Task: estimate the WC result for GaIn3P4 (R3m, #160).
Answer: volume per atom 24.5 A^3/atom

Q: What does DFT-PBEsol give for Al2GaInO6 (Cm, #8) ((010) plane strained biaxially by -1.5%)?
A: The volume per atom is 10.6 A^3/atom.

Q: What does DFT (LDA) give for MoSSe (P-6m2, #187)?
A: The volume per atom is 18.2 A^3/atom.

Task: estimate the r²SCAN+rVV10 result for B1 PbTe.
Answer: volume per atom 34.2 A^3/atom
In the lab, it shows a volume of 33.61 Å³/atom (298 K, diffraction).

Q: What does SevenNet-l3i5 (machine-learned potential) give for ScInO3 (R32) (+1% uniaxial strain along [1-100])?
A: The volume per atom is 12.7 A^3/atom.

Task: estimate the rigid-ion Morse (force field) result for GeSi2O6 (C222, #21) (uniaxial [010] strain of +0.5%).
Answer: volume per atom 14.9 A^3/atom

Q: What does SevenNet-l3i5 (machine-learned potential) give for InAlO3 (R3)?
A: The volume per atom is 11.6 A^3/atom.

Q: What does rev-vdW-DF2 give for WNbS4 (Cm, #8)?
A: The volume per atom is 18.4 A^3/atom.

Q: What does MACE-MPA-0 (machine-learned potential) give for ZnSc2O4 (Fd-3m)?
A: The volume per atom is 12.2 A^3/atom.

Q: What does DFT-PBEsol give for Nb4AsP3 (Pmm2) (+2% biaxial strain in the (001) plane)?
A: The volume per atom is 16.3 A^3/atom.

Q: What does SevenNet-0 (machine-learned potential) give for CrVLa2O6 (P4/mmm, #123)?
A: The volume per atom is 12.3 A^3/atom.

Q: What does DFT-r2SCAN give for SbO2 (Fm-3m)?
A: The volume per atom is 11.9 A^3/atom.
As measured, SbO2 (Pna21) has a volume of 12.90 Å³/atom (diffraction).

Q: What does SevenNet-0 (machine-learned potential) give for MgHfTiO5 (Amm2) (-3% biaxial strain in the (100) plane)?
A: The volume per atom is 12.2 A^3/atom.

Q: What does DFT-r2SCAN give for HfZr2TiSi4 (Pm)?
A: The volume per atom is 16.8 A^3/atom.

Task: estimate the DFT-PBEsol result for In6Sb5N (P31m, #157) ((0001) plane strained biaxially by -3.6%).
Answer: volume per atom 28.9 A^3/atom

Q: What does DFT-r2SCAN give for Al4P2AsSb (Pmm2) (-3% biaxial strain in the (010) plane)?
A: The volume per atom is 22.2 A^3/atom.

Task: estimate the rev-vdW-DF2 result for WMoSe4 (P-6m2, #187).
Answer: volume per atom 20.6 A^3/atom

Task: estimate the RPBE result for MgCd2O3 (P3m1).
Answer: volume per atom 15.9 A^3/atom

Q: What does SevenNet-l3i5 (machine-learned potential) give for Ni4CoSi10 (I4/mmm, #139)?
A: The volume per atom is 13.2 A^3/atom.

Task: estimate the PET-OMat-S (machine-learned potential) result for Co3VN (Pm-3m, #221) ((001) plane strained biaxially by +1.5%).
Answer: volume per atom 10.8 A^3/atom

Task: estimate the PET-OMAD-S (machine-learned potential) result for K3PS2Se2 (Fmm2).
Answer: volume per atom 28.6 A^3/atom

Q: What does SevenNet-l3i5+D3(BJ) (machine-learned potential) give for Zr2PtNiGe2 (P-4m2)?
A: The volume per atom is 18.1 A^3/atom.

Task: estimate the DFT-r2SCAN result for simple cubic Si.
Answer: volume per atom 16.1 A^3/atom
When Si (Fd-3m) is measured, the volume is 20.02 Å³/atom (300 K, diffraction).

Q: What does PBE+U give for FeMnAs2O7 (C2, #5)?
A: The volume per atom is 13.0 A^3/atom.

Q: What does DFT-PBE give for InLiO (P4/mmm)?
A: The volume per atom is 13.8 A^3/atom.

Q: What does PET-OMAD-S (machine-learned potential) give for InBi2N3 (Immm, #71)?
A: The volume per atom is 15.2 A^3/atom.

Q: What does PET-OMat-S+D3(BJ) (machine-learned potential) give for Ti2CO2 (I-4m2, #119) ((110) plane strained biaxially by -1.2%)?
A: The volume per atom is 11.9 A^3/atom.

Task: estimate the MACE-MPA-0 (machine-learned potential) result for AlScLu2O6 (P4/mmm, #123).
Answer: volume per atom 11.2 A^3/atom

Q: What does DFT-PBE give for B1 CdS?
A: The volume per atom is 20.8 A^3/atom.
Experimentally, CdS (F-43m) has a volume of 24.81 Å³/atom (diffraction).

Q: What does MACE-MPA-0 (machine-learned potential) give for Ti2ZrSr3O9 (P4/mmm, #123) ((001) plane strained biaxially by +0.8%)?
A: The volume per atom is 13.3 A^3/atom.

Q: What does PET-MAD-S 1.6 (machine-learned potential) give for Zn3Ba2As2O2 (I4/mmm, #139)?
A: The volume per atom is 19.2 A^3/atom.

Q: What does DFT-PBEsol give for Nb2LiCsO6 (P4/mmm, #123)?
A: The volume per atom is 12.9 A^3/atom.